Compound & Space group & Case & Theory & Remark & Result & experiment \\
\hline
ordered In$_{0.5}$Ga$_{0.5}$Te & P$\bar{6}$m2, hexagonal & - & HSE06@PBE & - & calculated band gap 0.7 eV & - \\
stannic sulfide & - & ultrathin sheet & PBEsol+D3(BJ) & without LO-TO splitting & highest zone-center phonon 367 cm-1 & - \\
plumbous bromide & R$\bar{3}$m, rhombohedral & - & GLLB-SC & - & calculated band gap 4.5 eV & PbBr2 (Pnma): optical gap = 3.97 eV (8 K, polarized reflectance) \\
Ni$_4$CoSi$_{10}$ & R$\bar{3}$m, rhombohedral & - & MACE-MPA-0 (machine-learned potential) & - & bulk modulus 174 GPa & - \\
In$_2$Sb$_2$PAs$_3$ & Pmm2, orthorhombic & +1.12% shear strain between [010] and [001] & PBEsol & - & mean distance to the nearest neighbour 2.718 Å; shortest distance from Sb to its first shell of neighbours 2.692 Å; longest distance from Sb to its first shell of neighbours 3.100 Å & - \\
Cu$_2$AgPt & R3m, rhombohedral & - & PBE & doubtful: it includes the strain energy of another functional's geometry & formation energy 0.0 eV/atom & - \\
NbTaK$_2$O$_6$ & Fm$\bar{3}$m, cubic & - & PBEsol & - & energy relative to the P4mm structure 1.37 meV/atom & - \\
AlGa$_4$ScN$_6$ & P3m1, trigonal & - & r2SCAN & - & calculated band gap 2.6 eV & - \\
indium gallium aluminum antimonide In2GaAlSb4 & Pm, no. 6 & under biaxial strain of +0.8% in the (100) plane & PBEsol & - & longest distance from Sb to its first shell of neighbours 2.834 Å; strain normal to the (100) plane -0.820 % & - \\
SnMgAs$_2$ & P3m1, trigonal & - & SevenNet-l3i5 (machine-learned potential) & - & elastic constant C44 12.27 GPa; Poisson's ratio (Hill average) 0.354; longitudinal speed of sound in a polycrystal 3.850 km/s; transverse speed of sound in a polycrystal 1.830 km/s; elastic Debye temperature 200.8 K & - \\
Pb$_2$TaCGe$_2$ & P3m1, trigonal & - & PBE & - & density of states within about 0.2 eV of the Fermi level 0.466 states/eV per atom & - \\
moly disulfide & - & ultrathin sheet, +1.5% uniaxial strain in its plane, at right angles to a shortest lattice vector & WC & - & energy relative to the unstrained cell 2.551 meV/atom; uniaxial stress, positive in tension 1.895 N/m & - \\
FeCoO2 & P3m1 & - & MACE-MPA-0 (machine-learned potential) & without LO-TO splitting & highest zone-center phonon 475 cm-1 & - \\
ordered RuGe$_{0.5}$Si$_{0.5}$ & P4/mmm, tetragonal & - & SevenNet-l3i5 (machine-learned potential) & without LO-TO splitting & highest zone-center phonon 255 cm-1 & - \\
paraelectric lithium metaniobate & - & - & PBEsol & doubtful & electron effective mass 0.57 m_e & - \\
ordered Hf$_{0.5}$Ti$_{0.5}$O$_2$ & P$\bar{4}$m2, tetragonal & - & revPBE & doubtful: it includes the strain energy of another functional's geometry & formation energy -3.0 eV/atom & HfTiO4 (orthorhombic alpha-PbO2 type, disordered, Pbcn): formation enthalpy = -2034 kJ/mol, or -3.513 eV/atom (powder, 298 K, oxide-melt solution calorimetry with tabulated oxide enthalpies) \\
FeNi & Cm, monoclinic & -1% biaxial strain in the (001) plane & MEAM (force field) & - & energy relative to the unstrained cell 1.762 meV/atom; mean in-plane stress, positive in tension -2.469 GPa & - \\
InFeMo & I4mm, tetragonal & - & RPBE & - & volume 16 Å³/atom & - \\
K2MgHfO4 & C2/m & - & PBE & - & volume 14 Å³/atom & - \\
Ni$_3$Fe$_3$C$_2$ & C2, monoclinic & -1.5% uniaxial strain along [001] & PBEsol & - & magnetic moment 0.8 μB/atom & - \\
Bi$_4$O$_3$S$_3$ & C2, monoclinic & - & PBE+D3(BJ) & - & electron effective mass 0.27 m_e & - \\
Pb$_2$Cs$_2$Cl$_3$I$_3$ & P$\bar{4}$m2, tetragonal & - & r²SCAN+rVV10 & - & formation energy -1.5 eV/atom & - \\
Mo2N & R-3m & - & PBEsol & - & volume 12 Å³/atom & Mo2N (I41/amd): volume = 11.76 Å³/atom (diffraction) \\
ordered PbS$_{0.5}$Se$_{0.5}$ & Pmm2, orthorhombic & -0.5% uniaxial strain along [010] & LDA & - & calculated smallest direct gap 0.343 eV & unstrained PbS0.5Se0.5 (alloy, Fm-3m): band gap = 0.33 eV (300 K) \\